DFT results

compound & symmetry & system & theory & result & measured \\
\hline
cubic Al$_{2}$Y$_{6}$N & Fm$\bar{3}$m & - & r²SCAN with the coupling to phonons & Sommerfeld coefficient γ in r2SCAN, with any correction for spin-orbit coupling 31.75 mJ/(mol K²) & - \\
triclinic SnZr$_{3}$O$_{8}$ & P1 & - & DFT-HSE06 & calculated least direct gap 5.14 eV; calculated band gap with spin-orbit coupling 5.12 eV & - \\
monoclinic Nb$_{3}$Te$_{4}$S$_{2}$ & C2/m & - & DFT-r2SCAN & volume 26.0 Å³/atom & - \\
triclinic Sb$_{2}$O$_{8}$STe & P$\bar{1}$ & - & DFT-HSE06 & calculated band gap 4.67 eV & - \\
olivine FeLiPO$_{4}$ & - & - & Boltzmann equation in r²SCAN+U & share of the lattice thermal conductivity that is tunnelling between modes at 300 K by the Boltzmann equation in r2SCAN+U 14.97 %; mean width of the phonons, as a share of their frequency, in r2SCAN+U at 300 K 4.7 % & - \\
Chevrel-phase Mo$_{3}$Te$_{4}$ & - & - & r²SCAN+rVV10 & magnetic moment 0.00 μB/atom & - \\
triclinic Ga$_{4}$Sc$_{4}$O$_{11}$ & P1 & - & DFT-r2SCAN & formation energy -2.78 eV/atom & - \\
rhombohedral MnSnB$_{2}$O$_{6}$ & R$\bar{3}$ & - & r²SCAN+U & density 4.77 g/cm³; energy above competing phases -22 meV/atom & density = 4.73 g/cm³ (tusionite) \\
hexagonal InMgGd & P$\bar{6}$2m & - & Meep, on r²SCAN & wire-grid extinction ratio at 193 nm 10.0 dB; wire-grid transmittance at 193 nm 26 % & - \\
ZnAlPSe & Pca21 & temperature: 900, bands: hse06, carriers: holes, doping: 19 & perturbation theory (r²SCAN) & electronic permittivity, as AMSET was given it 6.8 & - \\
Pb3CrO6 & Cmc21 & - & r²SCAN+U & density 7.37 g/cm³; energy above competing phases 20 meV/atom & - \\
monoclinic CdP$_{4}$ & P2$_{1}$/c & - & evGW0 from r²SCAN & least direct gap by evGW0 1.26 eV & band gap = 1.0 eV (monoclinic) \\
cubic ordered Ga$_{0.75}$Al$_{0.25}$Sb & P$\bar{4}$3m & gap: own, wavelength: 589, thickness: 500 & r²SCAN+rVV10 & calculated height of the onset of absorption above the band gap 0.16 eV; calculated Kane energy of the transition across the least direct gap 14.54 eV; refractive index at 589 nm 4.57; birefringence at 589 nm 0.000 & - \\
defect chalcopyrite Ga$_{2}$MnS$_{4}$ & - & - & DFT-HSE06 & calculated band gap 3.52 eV & band gap = 3.47 eV (single crystal, in the basal plane, spectroscopic ellipsometry) \\
tetragonal MgAg$_{2}$SiTe$_{4}$ & I$\bar{4}$2m & temperature: 300 & DFT-HSE06 & lattice thermal conductivity along c at 300 K by the Boltzmann equation in HSE06 1.18 W/(m K) & - \\
DyNi4Si (041) surface & Cmmm, no. 65 & no spin & DFT-r2SCAN & surface energy 2.01 J/m2 & - \\